Simulation summary

iron in No. 225 by DFT-r2SCAN => net magnetization 2.82 μB/atom; vs measured: Fe (Im-3m): saturation moment per atom 2.22 μB (ground state)
Ca2RuCuO6 in No. 146 by DFT-r2SCAN (remark: doubtful) => net magnetization 0.10 μB/atom
BaCrMoO6 in No. 8, on the lattice of CaCrMoO6 by DFT-PBEsol => net magnetization 0.22 μB/atom
americium oxychloride in No. 129, +2.25% uniaxial strain along [110], other dimensions held by mBEEF => net magnetization 2.00 μB/atom
FeNi5As in No. 123 by DFT-HSE06 => net magnetization 0.74 μB/atom
Cs2InCrBr6 in No. 225 by r2SCAN+rVV10 (remark: not the ground state) => net magnetization 0.30 μB/atom
Sc6CrIr5 in No. 71 by DFT-r2SCAN => net magnetization 0.27 μB/atom
Ba2LuRuO6 in P4/mmm by DFT-HSE06 => net magnetization 0.29 μB/atom
CsCl-type MnRh, spins 120° spiral by DFT-PBEsol => net magnetization 0.00 μB/atom
Cd2CuC10N4O8H14Cl4 in No. 2 by PBEsol+U => net magnetization 0.02 μB/atom
FeSeSN3Cl2 in P-1 by rev-vdW-DF2 => net magnetization 0.12 μB/atom
FePtB2 in No. 38, on the lattice of FeCoB2 by DFT-PBEsol => net magnetization 0.15 μB/atom
RuGaO4 in No. 14 by LAK => net magnetization 0.49 μB/atom
In4MnPd5 in No. 123, on the lattice of Mg4MnPd5 by DFT-PBEsol (remark: doubtful: two programs disagree under PBEsol) => net magnetization 0.41 μB/atom
FePd8 in No. 139 by OFR2 => net magnetization 0.66 μB/atom
TaFeNi2 in No. 123 by DFT-r2SCAN => net magnetization 0.23 μB/atom
BaCoO2H in P4/mmm by PBEsol+SOC => net magnetization 0.40 μB/atom
UCoGa5 in P4/mmm by DFT (LDA) => net magnetization 0.00 μB/atom
Co3Pd5 in No. 123, -3% biaxial strain in the (001) plane by TM => net magnetization 0.91 μB/atom
HfZrCo2Pt2Zn2 in No. 115 by HISS => net magnetization 0.25 μB/atom
W2FeB2 in No. 127 by OFR2 => net magnetization 0.37 μB/atom
VCrIr6 in No. 123 by WC => net magnetization 0.18 μB/atom
L21 FeCo2Ga by SCAN => net magnetization 1.27 μB/atom; vs measured: net moment 1.26 μB/atom
ZrRu2N in P4/nmm by DFT-HSE06 => net magnetization 0.32 μB/atom
Ni2Cu3 in No. 71, -1% biaxial strain in the (100) plane by SCAN+rVV10 => net magnetization 0.17 μB/atom
IrTl2AsO8 in No. 65 by LAK => net magnetization 0.16 μB/atom
Ba2OsP2 in No. 139 by AM05 => net magnetization 0.04 μB/atom
Sr3LaTa2Fe2O12 in No. 1, spins ferromagnetic by DFT-HSE06 => net magnetization 0.45 μB/atom
CrCu3 in No. 59, on the lattice of CrRh3 by DFT-r2SCAN => net magnetization 1.01 μB/atom
C8H28F10N4O2Ti2 in No. 14, at 2.5 GPa by DFT-HSE06 (remark: not the ground state) => net magnetization 0.04 μB/atom
Ba2IrO4 in P2/m by SCAN+rVV10 => net magnetization 0.14 μB/atom
monoclinic iron(III) niobate in No. 13, -1% biaxial strain in the (001) plane by DFT-HSE06 => net magnetization 0.83 μB/atom